First-principles data

Y₂O₂Te (I4/mmm), +1.6% (110) biaxial strain, out-of-plane dimension fixed
functional: PET-OMAD-S (machine-learned potential)
E_strained − E_unstrained: 5.335 meV atom⁻¹
direction-averaged in-plane stress σ_ip (positive for tension): 2.715 GPa

GeSi2C2Sn (P3m1)
functional: PET-OMat-S (machine-learned potential)
ΔE_f: 0.5 eV atom⁻¹

InMo₃ (Pm-3n)
functional: r²SCAN
min. optical phonon freq. at Γ (imag. as negative): 96.97 1/cm

MgGeSb₂O₈ (C2/m)
functional: MVS
average electron effective mass: 0.34 m_e

Fe5As (Cmmm)
functional: PBEsol
ΔE_f: 0.0 eV atom⁻¹

TaScMg (I4mm)
functional: PET-MAD-S 1.6 (machine-learned potential)
V/N: 21 Å3/atom

Ba2Au3Ge (Pmm2)
functional: BEEF-vdW
ΔE_f: -0.7 eV atom⁻¹

CoYC₂ (Amm2)
functional: HSE06
remark: doubtful: it includes the strain energy of another functional's geometry
ΔE_f: -0.3 eV atom⁻¹

Ta₂SrBaN₂S₄ (I4mm)
functional: r²SCAN
ΔE_f: -1.5 eV atom⁻¹

In₃AlAsSb₃ (Cm)
functional: r²SCAN
average electron effective mass: 0.03 m_e

ZnMo₃ (Pm-3n)
functional: r²SCAN+rVV10
remark: doubtful: the average over energy may be far from the value at the Fermi level itself, and can even change the other way
DOS within ~0.2 eV of E_F: 0.609 states/eV per atom

Cu₄Pd (I4/m)
functional: MS-B86bl
DOS within ~0.2 eV of E_F: 0.325 states/eV per atom

TaLaBa₂O₆ (P2₁/c)
functional: MACE-MPA-0+D3(BJ) (machine-learned potential)
V/N: 16 Å3/atom

VTi₃CN₃ (R3m)
functional: r²SCAN
V/N: 9 Å3/atom

GePbSi₂C₃Sn (Cm)
functional: PBEsol
V/N: 16 Å3/atom

Si₃C (Imm2)
functional: LDA
V/N: 14 Å3/atom

B₄NAs₂Bi (I-4)
functional: HSE06
min. optical phonon freq. at Γ (imag. as negative): 165.7 1/cm

TlCo₃Mn₂ (Cmmm), with the lattice vectors of Mn₂Co₃Al
functional: PET-OMat-S (machine-learned potential)
remark: without LO-TO splitting
top zone-centre optical mode: 365 1/cm

foordite (Nb₂SnO₆), under biaxial strain of -1.5% in the (001) plane
functional: PBEsol
calculated E_gap: 1.7 eV
observed: unstrained Nb2SnO6 (C2/c): band gap = 2.3 eV

Zr₂Si (I4/mcm), +1.6% (001) biaxial strain, out-of-plane dimension fixed
functional: HSE06
remark: without LO-TO splitting
top zone-centre optical mode: 323 1/cm

HfRbCsCl₆ (F-43m)
functional: PBEsol
ε_∞ (isotropic average): 2.989
mean long-wavelength refractive index: 1.729
birefringence (n_e − n_o): 0.000

Y4O4I3Br (Cm)
functional: HSE06+D3(BJ)
ΔE_f: -3.1 eV atom⁻¹

PtRu (P4/nmm)
functional: HSE06
V/N: 14 Å3/atom

Nb₃Se₂Te₄ (P3m1), pressurized to 4 GPa
functional: rVV10
calculated E_gap: 0.0 eV

VFe (Pm-3m), -3% (001) biaxial strain, out-of-plane dimension fixed
functional: LDA
remark: without LO-TO splitting
top zone-centre optical mode: 224 1/cm

SnCuSb (P3m1)
functional: HSEsol
V/N: 23 Å3/atom

NiAs-type SnPt
functional: r²SCAN
min. optical phonon freq. at Γ (imag. as negative): 74.21 1/cm

Ni₂CrIn₃O₆ (C2/m)
functional: PBEsol
total magnetic moment per atom: 0.4 μB/atom

MoWVSi₆ (Fmm2)
functional: PBEsol+DMFT
largest local d moment surviving at long times in the paramagnet: 0.223 μ_B
instantaneous d-shell moment (maximum over sites): 1.805 μ_B
quasiparticle mass renormalization: 1.152

GaIn₃TeSe₂S (Cm)
functional: SevenNet-0+D3(BJ) (machine-learned potential)
Hill-averaged shear modulus G_H: 11.03 GPa
aggregate Young's modulus Y (VRH): 29.32 GPa
Γ-point frequency of the computational cell's topmost phonon branch: 263.9 1/cm
In₄TeSe₂S–Ga₄TeSe₂S mixing energy (Cm endmembers as reference): 20.87 meV atom⁻¹
Poisson's ratio (Voigt–Reuss–Hill average): 0.330

MnNi₄Ge₃ (Im-3m)
functional: r²SCAN+rVV10
remark: not the ground state
DOS within ~0.2 eV of E_F: 0.385 states/eV per atom
spin polarization near E_F: 1.55 %
largest on-site spin moment: 3.848 μ_B

LiScBaSSe₂ (Cmcm), under biaxial strain of +1% in the (100) plane
functional: PBEsol
calculated direct band gap: 1.414 eV